Stillinger-Weber (force field) gives monoclinic Cd8S4Se3Te (Pm) a volume of 27 A^3/atom. rev-vdW-DF2 gives tetragonal SnGeTe2 (P4/nmm) a volume of 30 A^3/atom. r2SCAN meta-GGA gives BaSb2 (P21/m) (+1.5% biaxial strain in the (001) plane) a volume of 37 A^3/atom. Experiment gives ZrN (Fm-3m) a volume of 11.99 Å³/atom (diffraction). DFT (PBE) gives hexagonal zirconium nitride (P6_3/mmc) a volume of 12 A^3/atom. DFT (PBEsol) predicts that orthorhombic PbHg4SiP4 (Amm2) (at a pressure of 1 GPa) has a volume of 23 A^3/atom. Experiment gives unstrained Nb3Sb (Pm-3n) a volume of 18.24 Å³/atom (diffraction). DFT (PBEsol) predicts that A15 Nb3Sb (-1% equibiaxial strain in (111)) has a volume of 18 A^3/atom. r2SCAN+rVV10 gives hexagonal HS (P6_3mc) a volume of 13 A^3/atom. r2SCAN meta-GGA predicts that cubic lithium bismuthide has a volume of 19 A^3/atom. CHGNet 0.3.0 (machine-learned potential) predicts that tetragonal CoCuYP2 (I-4m2) has a volume of 15 A^3/atom. GFN1-xTB (tight binding) gives monoclinic Ni3IrSi4 (Pm) (remark: doubtful: it relaxed to a cell whose proportions differ from the given one's by over 8%) a volume of 14 A^3/atom. DFT-LDA gives rhombohedral Sn3Pb4Se7 (R-3m) (+1% equibiaxial strain in (0001)) a volume of 27 A^3/atom. GFN1-xTB (tight binding) predicts that In2Ga3AlN6 (Cm) (+1.5% biaxial strain in the (001) plane) has a volume of 14 A^3/atom. Stillinger-Weber (force field) predicts that Cd4SSeTe2 (Pm) (at 1.5 GPa) has a volume of 29 A^3/atom. DFT (PBEsol) predicts that tetragonal RuZrSr2O6 (I4/m) (under uniaxial strain of +2.4% in the [001] direction) has a volume of 13 A^3/atom. Experimentally, GeO2 (P42/mnm) has a volume of 9.23 Å³/atom (diffraction). PET-MAD-S 1.6+D3(BJ) (machine-learned potential) predicts that tetragonal germanium dioxide (I4_1/amd) has a volume of 10 A^3/atom. In the lab, AgInSe2 (I-42d) shows a volume of 27.00 Å³/atom (diffraction). DFT-LDA predicts that tetragonal silver indium selenide (P4/mmm) has a volume of 21 A^3/atom. rev-vdW-DF2 predicts that monoclinic NiMnCl2I2 (Cm) (under uniaxial strain of +2.4% in the [001] direction) has a volume of 26 A^3/atom. GFN1-xTB (tight binding) predicts that orthorhombic Mo3NbS8 (Imm2) has a volume of 17 A^3/atom. Measurements on unstrained BiSBr (Pnma) find a volume of 26.00 Å³/atom (diffraction). PBE+D3 gives demicheleite-(Br) (bismuth sulfobromide) (Pnma) (-1.5% equibiaxial strain in (100)) a volume of 27 A^3/atom. SevenNet-0 (machine-learned potential) predicts that cubic Cu4NbTi (F-43m) (+3% equibiaxial strain in (001)) has a volume of 14 A^3/atom. PBE+D3(BJ) predicts that monoclinic Bi4P3Cl3 (C2/m) (-0.75% equibiaxial strain in (001)) has a volume of 25 A^3/atom. PBE+D3(BJ) gives monoclinic PtZrS4 (P2/m) (under uniaxial strain of +2% in the [010] direction) a volume of 20 A^3/atom. DFT-LDA gives rhombohedral HgPbS2 (R3m) (at a pressure of 1.5 GPa) a volume of 22 A^3/atom. Experimentally, unstrained Cs3AlF6 (Fm-3m) has a volume of 20.26 Å³/atom (diffraction). r2SCAN meta-GGA gives cubic cesium hexafluoroaluminate (under uniaxial strain of -1% in the [111] direction) a volume of 20 A^3/atom. PET-OMat-S (machine-learned potential) predicts that TiWRuCu (P4mm) has a volume of 15 A^3/atom. MACE-MPA-0 (machine-learned potential) predicts that orthorhombic HgZnMg2STe3 (Pmm2) (-0.5% equibiaxial strain in (001)) has a volume of 31 A^3/atom. When SiS2 (I-42d) is measured, the volume is 21.34 Å³/atom (diffraction). PET-OMAD-S+D3(BJ) (machine-learned potential) predicts that monoclinic silicon disulfide (P2_1/c) has a volume of 21 A^3/atom. DFT (PBEsol) gives orthorhombic In4N3As (Pmm2) a volume of 18 A^3/atom. DFT (PBEsol) gives tetragonal Nb2SrBaO6 (P4/mmm) (-1.5% equibiaxial strain in (001)) a volume of 13 A^3/atom. DFT (PBE) gives cubic ScGe2TaO6 (Fm-3m) a volume of 13 A^3/atom. DFT (PBE) predicts that orthorhombic LiNa2S3 (Amm2) (at a pressure of 4.5 GPa) has a volume of 19 A^3/atom. SevenNet-l3i5 (machine-learned potential) gives HfNbZrTiO8 (I-4) (+2.4% biaxial strain in the (001) plane) a volume of 12 A^3/atom.